Li5InO4 in P2/m; mBEEF; calculated band-gap energy: 4.13 eV
VTa3CN3 in P3m1; HSE06; calculated band-gap energy: 0.00 eV
Cd2HgSTe2 in Imm2; evGW0@r2SCAN; calculated band-gap energy: 0.82 eV
Cr3PdN in Pm-3m; PBEsol+DMFT; calculated band-gap energy: 0.00 eV
RhAl6Ge2 in P-62m; HSE06; calculated band-gap energy: 0.00 eV
CdTlN3O6 in R3; MGGAC; calculated band-gap energy: 2.72 eV
FeCoS2 in P-4m2; HSE06+D3(BJ); calculated band-gap energy: 0.00 eV
Be3ZnSe4 in P-43m, under an applied pressure of 8 GPa; GLLB-SC; calculated band-gap energy: 4.09 eV
CuBS2 in I-42d, -1% uniaxial strain along [110]; vdW-DF; calculated band-gap energy: 2.07 eV; vs experiment: CuBS2 (I-42d): optical gap 3.61 eV (at an unstated temperature, by diffuse reflectance, on a powder)
AuAgIn4 in P4/mmm; PBEsol+D3; calculated band-gap energy: 0.00 eV
Zn2PBr in I-42d, under uniaxial strain of -1% in the [001] direction; PBEsol; calculated band-gap energy: 1.73 eV
Li2Ga2Se3Te in C2, +2% (010) biaxial strain, out-of-plane dimension fixed; HSE06; calculated band-gap energy: 2.81 eV